DFT results

When gamma-InSe (space group R3m, #160) ([11-20] axis strained uniaxially by -0.8%) is calculated with PBEsol on HSE06 bands with spin–orbit coupling, the electron mobility at 300 K (mean over directions) is 1017 cm²/(V s), the electron mobility at 300 K (along the stress) is 848.5 cm²/(V s), the electron mobility at 300 K (across the stress, on average) is 1101 cm²/(V s), the hole mobility at 300 K (mean over directions) is 118.8 cm²/(V s), the hole mobility at 300 K (along the stress) is 36.32 cm²/(V s) and the hole mobility at 300 K (across the stress, on average) is 160.1 cm²/(V s). Measurements on InSe (R3m) find an electron mobility of 1390 cm²/(V s) (3.2e+14 carriers per cm³, in the basal plane, 295 K, Hall mobility, Hall effect). Measurements on unstrained InSe (phase not stated) find a hole mobility of 5 cm²/(V s).
We ran hybrid DFT (HSE06) on Ba2AlNbO6 (space group Fm-3m, #225) (remark: doubtful) and found that its mean electron mass is 0.97 electron masses.
We ran DFT (LDA) on Ba4AsSe2Br (space group P2/m) and found that its hole mass (harmonic mean over directions) is 0.363 m_e.
When CoPdGe4 (space group R-3m) (-3% biaxial strain in the (0001) plane, other dimensions held) is calculated with DFT-PBEsol (remark: without LO-TO splitting), the top optical phonon is 273 cm⁻¹.
When InAl4P2Sb3 (space group Cm, #8) is calculated with r²SCAN-L, the hole mass (harmonic mean over directions) is 0.376 m_e.
When HfMoSn (space group I4/mmm, #139) is calculated with PET-MAD-S 1.6 (machine-learned potential) (remark: without LO-TO splitting), the top optical phonon is 202 cm⁻¹.
We ran DFT (r2SCAN) on Ta4Nb4MnFe (space group Cmmm) (+1.6% uniaxial strain along [010]) (remark: doubtful) and found that its energy relative to the unstrained cell is 3.489 meV/atom.
When NiSe6Br2 (space group P-1, #2) is calculated with r²SCAN+rVV10 (remark: doubtful), the mean electron mass is 0.97 electron masses.